HfO2 in Pca21 by HSE06 hybrid DFT => softest optical mode frequency at q = 0 (negative if unstable) 122.8 1/cm
BeO2 in Pa-3 by AM05 => low-frequency dielectric constant 13
Eu3Mg2Cu2P4 in P-3m1 by HSE12s => softest optical mode frequency at q = 0 (negative if unstable) 54.67 1/cm
Ag2VAsO6 in P-1 by DFT (PBEsol) (remark: doubtful) => orientationally averaged electronic relative permittivity εr,∞ 5.643, mean long-wavelength refractive index 2.375
ordered MgSe0.25Te0.75 in I-42m by DFT (PBEsol) => low-frequency dielectric constant 8
RbMgP3O6 in R3 by MACE-MPA-0 (machine-learned potential) => V/N 17 A^3/atom
CsMgAgS2 in Cmme, biaxial ε∥ = +3%, (010) plane by HISS+SOC => theoretical smallest direct gap 3.857 eV, energy relative to the unstrained structure 7.214 meV atom⁻¹, average of the two in-plane principal stresses (tension taken as positive) 1.312 GPa
CsCl-type VRu, uniaxial strain ∥ [111]: +3% by LAK => V/N 14 A^3/atom; vs experiment: unstrained VRu (Pm-3m): volume = 13.50 Å³/atom (diffraction)